Benchmark for B1 LiCl

Shear modulus
- calculated, r²SCAN+D3: 26.5 GPa
- calculated, PBE0: 22.2 GPa
- calculated, GGA-PBE: 20.41 GPa
- calculated, BLYP: 16.4 GPa
- calculated, r²SCAN: 24 GPa
- calculated, rVV10: 22.8 GPa
- calculated, GGA-PBEsol: 23.84 GPa
- calculated, MACE-MPA-0 (machine-learned potential): 21.76 GPa
- calculated, HSE: 22.1 GPa
- calculated, BEEF-vdW: 21.3 GPa
- calculated, r²SCAN+D4: 24.9 GPa
- calculated, LDA: 27.61 GPa
- calculated, PET-OMat-S (machine-learned potential): 20.5 GPa
- calculated, B3LYP: 18.7 GPa
- expt.: 19.26 GPa (rock salt, 295 K, Hill average of measured single-crystal constants, ultrasonic pulse)
- expt.: 19.3 GPa

Transverse speed of sound
- calculated, SevenNet-0 (machine-learned potential): 3.276 km/s
- calculated, PBE+D3: 3.41 km/s
- calculated, SCAN: 3.453 km/s
- calculated, r²SCAN: 3.37 km/s
- calculated, LDA: 3.463 km/s
- calculated, revPBE: 2.95 km/s
- calculated, PET-OMat-S (machine-learned potential): 3.147 km/s
- calculated, BLYP: 2.88 km/s
- calculated, PBEsol+SOC: 3.302 km/s
- calculated, rVV10: 3.29 km/s
- calculated, GGA-PBE: 3.146 km/s
- calculated, BEEF-vdW: 3.22 km/s
- calculated, GGA-PBEsol: 3.313 km/s
- calculated, optB88-vdW: 3.34 km/s
- expt.: 3.108 km/s (rock salt, 300 K, Hill average of measured single-crystal constants, ultrasonic pulse)
- expt.: 3.058 km/s (NaCl structure, polycrystal, derived from elastic constants and density, VRH average)
- expt.: 3.046 km/s (rock salt, 295 K, Hill average of measured single-crystal constants, ultrasonic pulse)

Melting point
- calculated, r²SCAN: 807.4 K
- expt.: 614 °C, or 887 K (cubic)
- expt.: 598 °C, or 871 K
- expt.: 883 K (evaluated literature value)

Grüneisen parameter at 300 K
- calculated, PET-OMAD-S (machine-learned potential): 2.059
- calculated, GGA-PBEsol: 1.863
- calculated, LDA: 1.804
- calculated, GGA-PBE: 2.131
- expt.: 1.821 (rock salt, 295 K)
- expt.: 1.52 (298 K, thermal expansion)
- expt.: 1.639 (rock salt, 300 K, from measured expansion, bulk modulus and Cp, ultrasonic pulse)

Longitudinal speed of sound
- calculated, r²SCAN+D4: 5.69 km/s
- calculated, rev-vdW-DF2: 5.57 km/s
- calculated, revPBE+D3: 5.83 km/s
- calculated, optB86b-vdW: 5.61 km/s
- calculated, RPBE: 5.05 km/s
- calculated, BEEF-vdW: 5.43 km/s
- calculated, GGA-PBE: 5.358 km/s
- calculated, r²SCAN: 5.669 km/s
- calculated, LDA: 5.821 km/s
- calculated, GGA-PBEsol: 5.556 km/s
- calculated, r²SCAN+rVV10: 5.76 km/s
- calculated, MACE-MPA-0 (machine-learned potential): 5.841 km/s
- calculated, optB88-vdW: 5.61 km/s
- calculated, vdW-DF2: 5.42 km/s
- expt.: 5.17 km/s (rock salt, 300 K, Hill average of single-crystal constants, ultrasonic pulse)
- expt.: 5.26 km/s (298 K)

Static dielectric constant
- calculated, r²SCAN0: 12.1
- calculated, HSE06+D3: 10.4
- calculated, r²SCAN+D4: 11.6
- calculated, HSEsol: 11.6
- calculated, HSE: 14.5
- calculated, RPBE+D3: 21.37
- calculated, GGA-PBE: 15.18
- calculated, r²SCAN: 12.21
- calculated, BLYP: 28.1
- calculated, GGA-PBEsol: 11.39
- calculated, PBE0: 14.2
- calculated, r²SCAN+D3(BJ)-ATM: 11.33
- calculated, RPBE: 22.8
- calculated, LDA: 10.35
- expt.: 10.83 (4.2 K)

Formation energy
- calculated, vdW-DF-cx: -1.98 eV/atom
- calculated, vdW-DF2: -2.133 eV/atom
- calculated, BEEF-vdW, with its ensemble's spread: -1.955 eV/atom
- calculated, r²SCAN: -2.071 eV/atom
- calculated, r²SCAN+D3: -2.138 eV/atom
- calculated, MACE-MPA-0 (a learned potential that was trained on PBE), at its own relaxed structure and not DFT's: -1.809 eV/atom
- calculated, r²SCAN+D3(BJ): -2.15 eV/atom
- calculated, PET-MAD-S 1.6 (machine-learned potential): -2.083 eV/atom
- calculated, RPA, on the r²SCAN structure: -2.1 eV/atom
- calculated, PBE0: -1.955 eV/atom
- calculated, HSE: -1.945 eV/atom
- calculated, LDA: -2.038 eV/atom
- calculated, GGA-PBEsol: -1.888 eV/atom
- calculated, rev-vdW-DF2: -2.006 eV/atom
- expt.: -97.7 kcal/mol, or -2.12 eV/atom (formation enthalpy, single crystal, 298 K)
- expt.: -405 kJ/mol, or -2.1 eV/atom (formation enthalpy, 298 K)
- expt.: -408 kJ/mol, or -2.11 eV/atom (formation enthalpy, 298 K)